## AgMgRhCl6 [P-31c]
r²SCAN results
atomic volume: 22.1 A^3/atom

## C16H12Cl4N2O2 [C2/c]
r²SCAN+rVV10 results
atomic volume: 10.8 A^3/atom

## FePt [I41/amd]
r²SCAN results
atomic volume: 14.0 A^3/atom
experiment: FePt (P4/mmm): volume = 13.80 Å³/atom (diffraction)

## ScTaRuIr [F-43m]
r²SCAN results
atomic volume: 16.1 A^3/atom

## Ti3RhN [Pm-3m]
r²SCAN results
atomic volume: 13.5 A^3/atom

## Sc6ZnGa3 [P21/m]
r²SCAN results
atomic volume: 19.7 A^3/atom

## NaLaSiO4 [Pnma]
r²SCAN results
atomic volume: 13.3 A^3/atom

## Ag3RhBr2F6 [C2/m]
r²SCAN results
atomic volume: 17.2 A^3/atom

## Cs2NiH4 [I4/mmm]
r²SCAN results
atomic volume: 23.0 A^3/atom

## CaMg4Ge2 [P42/mnm]
r²SCAN results
atomic volume: 22.0 A^3/atom

## Hf4VFe5 [P4/mmm]
r²SCAN results
atomic volume: 15.1 A^3/atom

## Bi3Se4 [Cmmm]
r²SCAN+rVV10 results
atomic volume: 29.9 A^3/atom
experiment: Bi3Se4 (R-3m): volume = 29.67 Å³/atom (diffraction)

## LuPuO4 [P4/mmm]
r²SCAN+U results
atomic volume: 12.2 A^3/atom

## RbAg2PSe4 [I-42m]
r²SCAN+rVV10 results
atomic volume: 26.0 A^3/atom

## C14 VBe2 [P63/mmc]
r²SCAN results
atomic volume: 9.7 A^3/atom

## CuInTiSe3 [Cmcm]
r²SCAN results
atomic volume: 21.6 A^3/atom

## Na2Pd(NO3)4 [P21/c]
r²SCAN results
atomic volume: 13.0 A^3/atom
experiment: volume = 13.06 Å³/atom (diffraction)

## Zr3MnSi2 [Pnma]
r²SCAN results
atomic volume: 18.0 A^3/atom

## La2AuZn2 [C2/m]
r²SCAN results
atomic volume: 24.8 A^3/atom

## RbPdAuCl6 [Cm]
r²SCAN+rVV10 results
atomic volume: 27.0 A^3/atom

## Ru2MnAl [P4/mmm]
r²SCAN results
atomic volume: 13.2 A^3/atom

## Cr2SeS3 [P3m1]
r²SCAN+rVV10 results
atomic volume: 17.8 A^3/atom

## RbTl2VBr8 [P2/m]
r²SCAN+rVV10 results
atomic volume: 32.1 A^3/atom

## Tl4PbTe3 [I4/mcm]
r²SCAN+rVV10 results
atomic volume: 32.3 A^3/atom
experiment: volume = 31.96 Å³/atom (diffraction)

## Sc3MoB7 [Cmcm]
r²SCAN results
atomic volume: 10.4 A^3/atom

## SrPdCuGa2 [I-4m2]
r²SCAN results
atomic volume: 19.7 A^3/atom

## BaIn2ZrCl8 [P2/m]
r²SCAN+rVV10 results
atomic volume: 31.0 A^3/atom

## Y3Ag2Ga [P4/mmm]
r²SCAN results
atomic volume: 23.5 A^3/atom

## MnAu14Al [P4/mmm]
r²SCAN results
atomic volume: 17.2 A^3/atom

## Rb2LiAuH4 [Fddd]
r²SCAN results
atomic volume: 19.4 A^3/atom

## Y2RuIr3Ga4 [P-4m2]
r²SCAN results
atomic volume: 18.0 A^3/atom

## Pd8GaTe2 [C2/m]
r²SCAN results
atomic volume: 16.6 A^3/atom